First-principles data

crystal, space group, case, observed, functional, remark, result
Ti2PBi (11-20), "P6_3/mmc, hexagonal", 5.4 Å film, -, vdW-DF2, -, D(E) averaged from about 0.2 eV below to about 0.2 eV above E_F 0.494 states/eV per atom
molybdenum diarsenide (010), "C2/m, monoclinic", 8.2 Å film, -, r²SCAN, -, D(E) averaged from about 0.2 eV below to about 0.2 eV above E_F 0.558 states/eV per atom
Ru2NiCu, "P4/mmm, tetragonal", -, -, SevenNet-l3i5 (machine-learned potential), -, stiffness matrix element C11 380.8 GPa; stiffness matrix element C12 181.0 GPa; stiffness matrix element C13 194.5 GPa; stiffness matrix element C33 342.0 GPa; stiffness matrix element C44 70.58 GPa
Co3Ni5, P2/m, -, -, GGA-PBEsol, -, mean Ni–neighbor distance (12 nearest neighbors) 2.452 Å
copper germanium sulfide (010), "Fdd2, orthorhombic", 16.7 Å film, bulk Cu2GeS3 (Cc): band gap 1.59 eV (exciton photoluminescence), GGA-PBEsol, -, theoretical minimum direct band gap 0.347 eV
Mn27Co2, "Cm, monoclinic", far pair, -, PET-OMat-S (machine-learned potential), -, pairwise interaction energy ΔE_int (positive = repulsive) -0.266 eV
uranyl difluoride, "R-3m, rhombohedral", "two-dimensional crystal, 2 layers", -, SOGGA, -, VBM depth below vacuum 8.63 eV
La6PtSe5, "C2/m, monoclinic", -, -, HSE12s, -, D(E) averaged from about 0.4 eV below to about 0.4 eV above E_F 0.485 states/eV per atom
Mg3In, "P6_3/mmc, hexagonal", "In(Mg) (q = 0) defect, 24-atom cell, In-rich", -, OFR2, doubtful: it includes the strain energy of another functional's geometry, defect formation enthalpy ΔH_f -0.11 eV
MgNi3, P63/mmc, "(0001) surface, 8.2 Å film", -, HSE, -, theoretical E_gap 0.00 eV
thenardite-type cadmium orthosilicate (001), -, 14.8 Å film, -, HSE, -, VBM depth below vacuum 7.66 eV
CsRbY2Se4, P-6m2, -, -, N12-SX, -, theoretical E_gap 2.88 eV
Sc5GeTe4 (100), "I4/m, tetragonal", 13.7 Å film, -, r²SCAN, -, theoretical E_gap 0.00 eV
CaPdO3, "P6_322, hexagonal", -, -, optB88-vdW, -, theoretical E_gap 1.74 eV
pyrochlore indium germanate, -, "Re(Ge) defect, 1 in 8", undoped In2Ge2O7 (C2/m): band gap 4.43 eV, HSE12s, doubtful, theoretical largest eigenvalue gap in the neighborhood of the Fermi level 1.722 eV
Mg2Pb3GeSn2Se8, C2/m, -, -, GGA-PBEsol, -, ΔH_f -0.60 eV per atom